First-principles data

PBEsol run on cubic AlAs, ε_biax = -3% in the (110) plane finished: volume = 22.0 Å³ per atom [measured: unstrained AlAs (F-43m): volume 22.67 Å³/atom (diffraction)]
PBE run on Be2ClGaN2 (space group P-6m2, hexagonal), lattice parameters set to Be2LuN2Cl values finished: mean distance to the nearest neighbour = 1.998 Å, mean distance from the Ga site to its 6 nearest neighbours = 2.281 Å
PET-OMat-S (machine-learned potential) run on ordered Mg0.5Zn0.5Se (space group R-3m, rhombohedral) finished: lowest optical phonon at the zone centre (negative if imaginary) = 37.08 cm⁻¹
PBEsol run on BaGe (space group Cmcm, orthorhombic) finished: density = 5.459 g/cm³, mean distance to the nearest neighbour = 3.012 Å, lattice constant a = 5.011 Å, lattice constant b = 12.02 Å, lattice constant c = 4.242 Å, mean distance from the Ge site to its 2 nearest neighbours = 2.621 Å [measured: a = 5.057, b = 11.942, c = 4.299 Å (diffraction, on the paper's own axes)]
PBE run on ZnAl (space group Pm-3m) finished: volume = 16.3 Å³ per atom
PBE+D3(BJ) run on GeS, sheet, +0.75% biaxial strain in its plane finished: ionization potential = 4.91 eV
MEAM (force field) run on FeMn6Ni7 (space group P4/mmm, tetragonal), ε_biax = -1.5% in the (001) plane (remark: doubtful: it relaxed to a cell whose proportions differ from the given one's by over 8%) finished: volume = 11.6 Å³ per atom
LDA run on Se2W (space group P42/mnm, tetragonal) finished: energy of formation = -0.02 eV per atom [measured: Se2W (P63/mmc): formation enthalpy -185.5 kJ/mol, or -0.6409 eV/atom (powder, 298.15 K, fluorine combustion calorimetry)]